Computed values

[r²SCAN+D3(BJ)] Ti10B5CSi4 (Pm), +0.5% [100] uniaxial strain: cell volume per atom = 13 Å3/atom
[PBEsol] Hf4Pt2In5 (P2/m), -2.25% equibiaxial strain in (001): cell volume per atom = 20 Å3/atom
[BEEF-vdW] Cu3Au-type Pd3Sn: cell volume per atom = 17 Å3/atom; vs measured: volume = 15.61 Å³/atom (diffraction)
[r2SCAN] Ag2AuSn4 (C2/m): lowest optical-branch frequency at the BZ center (negative for an imaginary mode) = 31.79 1/cm